[DFT (PBEsol)] Fr2ZnSe2 [Ibam], neutral Fr self-interstitial, 30-atom cell: computed widest gap near the Fermi level = 1.595 eV, computed gap between filled and empty levels = 0.000 eV
[r²SCAN+rVV10] CaInCl3 [Cmcm], neutral H interstitial, 30-atom cell: computed widest gap near the Fermi level = 1.581 eV, computed gap between filled and empty levels = 0.746 eV
[HISS] ZnAl2SnO6 [R3], Pb on the Sn site, 1 in 4: computed widest gap near the Fermi level = 4.988 eV, computed gap between filled and empty levels = 4.988 eV
[HSE06 hybrid DFT] In2AlBP4 [Amm2], Ga on the Al site, 1 in 4: computed widest gap near the Fermi level = 0.984 eV, computed gap between filled and empty levels = 0.984 eV
[DSH] RbScGeCl6 [P312]: computed widest gap near the Fermi level = 6.119 eV, computed gap between filled and empty levels = 6.119 eV
[r²SCAN0] NiPtO3 [R-3], Cl substituting for O, 1 in 24 (remark: not the ground state; doubtful): computed widest gap near the Fermi level = 2.844 eV
[HSE06 hybrid DFT] In2Ga3P5 [I-4m2]: computed widest gap near the Fermi level = 1.951 eV, computed gap between filled and empty levels = 1.951 eV; vs experiment: Ga0.6In0.4P (alloy, F-43m): optical gap 1.85 eV (continuous film 3-3.5 nm thick on GaP(111), made by In ion implantation and annealing, optical absorption edge extrapolation)
[HSE06 hybrid DFT] tetragonal PbTiO3 [P4mm], Sn substituting for Pb, 1 in 8: computed widest gap near the Fermi level = 2.592 eV, computed gap between filled and empty levels = 2.592 eV
[HSE06+D3(BJ)] HfZr2S4Se2 [P-3m1]: computed widest gap near the Fermi level = 1.246 eV, computed gap between filled and empty levels = 1.246 eV
[HSE06 hybrid DFT] Ga2Te5 (digallium pentatelluride) [I4/m], Sc on the Te site (3-fold site), 1 in 20: computed widest gap near the Fermi level = 0.595 eV, computed gap between filled and empty levels = 0.595 eV, net spin moment of the cell = 1 μB, largest spin moment on one atom = 0.311 μB; vs experiment: Ga2Te5 (I4/m): smallest direct gap 1.36 eV (film, optical absorption corrected for scattering)
[RS-DDH] InAsO4 [Cmcm], neutral As vacancy, 36-atom cell: computed widest gap near the Fermi level = 3.075 eV, computed gap between filled and empty levels = 3.075 eV, net spin moment of the cell = 1 μB, largest spin moment on one atom = 0.323 μB
[DFT (PBEsol)] LuCuO2 [P63/mmc]: computed widest gap near the Fermi level = 2.452 eV, computed gap between filled and empty levels = 2.452 eV